In the lab, unstrained BeO (P42/mnm) shows a volume of 6.97 Å³/atom (diffraction). Calculations on beta-BeO (+1% uniaxial strain along [110]) with MS0 yield a volume of 7.1 Å³ per atom. Calculations on CuAg<sub>2</sub>Pt<sub>3</sub> [P-3m1, trigonal] with HSE12s (remark: without LO-TO splitting) yield a highest zone-center phonon frequency of 225 cm⁻¹. Calculations on TiSiC<sub>2</sub> [P-4m2, tetragonal] (+2% uniaxial strain along [001]) with DFT-PBEsol yield a volume of 11.7 Å³ per atom. Calculations on MoPt2-type Pt<sub>2</sub>V (-0.75% biaxial strain in the (010) plane) with PET-OMAD-S (machine-learned potential) (remark: without LO-TO splitting) yield a highest zone-center phonon frequency of 239 cm⁻¹. Calculations on AuKCsAs [Ama2, orthorhombic] with DFT-PBEsol yield a formation energy of -0.47 eV per atom. Calculations on ZrScAu2 [P4mm] with DFT-PBEsol yield a volume of 19.2 Å³ per atom. With r2SCAN+D3(BJ), we obtain for LuAuOS [Cmme] a formation energy of -2.13 eV per atom. With SevenNet-0 (machine-learned potential), we obtain for BiAuCu<sub>2</sub>Se<sub>4</sub> [I-42m, tetragonal] a volume of 25.4 Å³ per atom. Calculations on LuFCl2 [C2/c] (at 4 GPa) with BLYP+D3 yield a volume of 18.9 Å³ per atom. With r2SCAN+rVV10, we obtain for TiRh2Al3 [P4/mmm] (+1.5% biaxial strain in the (001) plane, other dimensions held) a density of states within about 0.2 eV of the Fermi level of 0.384 states/eV per atom, an energy relative to the unstrained cell of 7.558 meV/atom and a mean in-plane stress, positive in tension of 5.601 GPa. Experiment gives SnSr2O4 (Cmce) an optical gap of 4.6 eV (roughly, at an unstated temperature, by optical absorption). Calculations on SnSr<sub>2</sub>O<sub>4</sub> [P2<sub>1</sub>/m, monoclinic] with revPBE0 yield a calculated band gap of 4.95 eV. Calculations on SrSb<sub>2</sub>SnO<sub>6</sub> [R3, rhombohedral] (+1.5% uniaxial strain along [0001]) with DFT-PBEsol yield a volume of 17.2 Å³ per atom. Calculations on GaNi<sub>2</sub>Y<sub>2</sub> [Immm, orthorhombic] (+1.5% biaxial strain in the (001) plane) with DFT-r2SCAN (remark: without LO-TO splitting) yield a highest zone-center phonon frequency of 185 cm⁻¹. With DFT-r2SCAN, we obtain for MoAlN2 [I41/amd] a density of 6.731 g/cm³, a mean distance to the nearest neighbour of 1.960 Å, a lattice constant a of 4.261 Å, a lattice constant c of 8.205 Å and a mean distance from the Mo site to its 6 nearest neighbours of 2.158 Å. With DFT-r2SCAN, we obtain for MnHf<sub>3</sub>O [Pm-3m, cubic] a density of states within about 0.2 eV of the Fermi level of 0.507 states/eV per atom, a spin polarisation near the Fermi level of -18.19 % and a largest spin moment on one atom of 3.845 μB. With DFT-HSE06, we obtain for In<sub>2</sub>ScYN<sub>4</sub> [Pmm2, orthorhombic] (-1% uniaxial strain along [001]) a calculated smallest direct gap of 2.748 eV. Calculations on YNi2In [R-3m] with DFT-r2SCAN yield a formation energy of -0.38 eV per atom. With DFT-r2SCAN, we obtain for BaCaSn2O6 [Imm2] a formation energy of -2.43 eV per atom. Calculations on Ge2ZnS2Te [P3m1] with DFT-r2SCAN (remark: doubtful: it relaxed to a cell whose proportions differ from the given one's by over 8%) yield a mean electron effective mass of 0.37 electron masses. With DFT-HSE06, we obtain for AlGa<sub>2</sub>ZnIr<sub>2</sub>Ti<sub>3</sub> [Amm2, orthorhombic] a density of states within about 0.2 eV of the Fermi level of 0.576 states/eV per atom. Calculations on Ga<sub>2</sub>Ir<sub>2</sub>Gd [I4/mmm, tetragonal] (+2% uniaxial strain along [001]) with DFT-PBEsol yield a density of states within about 0.2 eV of the Fermi level of 0.572 states/eV per atom, a spin polarisation near the Fermi level of -9.87 %, a largest spin moment on one atom of 7.020 μB, an energy relative to the unstrained cell of 2.979 meV/atom and a uniaxial stress, positive in tension of 2.484 GPa. Calculations on GaO [I4/mmm] with BEEF-vdW yield a formation energy of -1.54 eV per atom. Calculations on Bi<sub>2</sub>CoO<sub>6</sub> [P-31m, trigonal] with DFT-PBEsol yield a volume of 12.3 Å³ per atom. Calculations on PbHgLi<sub>2</sub>O<sub>4</sub> [I-42m, tetragonal] with TASK yield a hole mass (harmonic mean over directions) of 4.186 m_e. Calculations on Re<sub>4</sub>S<sub>4</sub>Te<sub>3</sub>Se [R3m, rhombohedral] with DFT-PBEsol yield a longitudinal speed of sound in a polycrystal of 4.033 km/s, a transverse speed of sound in a polycrystal of 2.282 km/s and an elastic Debye temperature of 276.6 K. With DFT-r2SCAN, we obtain for Na<sub>4</sub>H<sub>2</sub>O<sub>2</sub>BrCl [Pm, monoclinic] a mean distance from Cl to its 7 nearest neighbours of 2.833 Å and a mean distance from Br to its 7 nearest neighbours of 2.884 Å. With DFT-PBEsol, we obtain for Al<sub>3</sub>C [R-3m, rhombohedral] a formation energy of 0.01 eV per atom. Calculations on InLuSe<sub>2</sub> [R3m, rhombohedral] with DFT-PBEsol yield a calculated smallest direct gap of 1.461 eV. Calculations on In2GeBi2 [C2/m] with DFT (LDA) (remark: doubtful) yield a density of states within about 0.2 eV of the Fermi level of 0.362 states/eV per atom. Calculations on Pt<sub>4</sub>SO<sub>3</sub> [I-42m, tetragonal] with AM05 yield a density of states within about 0.4 eV of the Fermi level of 0.255 states/eV per atom. Calculations on Rh<sub>2</sub>MoMg [P4/mmm, tetragonal] with TM yield a formation energy of -0.29 eV per atom. Calculations on TaNi2Al [Fm-3m] (+1% biaxial strain in the (001) plane, other dimensions held) with EAM (force field) yield an energy relative to the unstrained cell of 2.132 meV/atom and a mean in-plane stress, positive in tension of 2.429 GPa.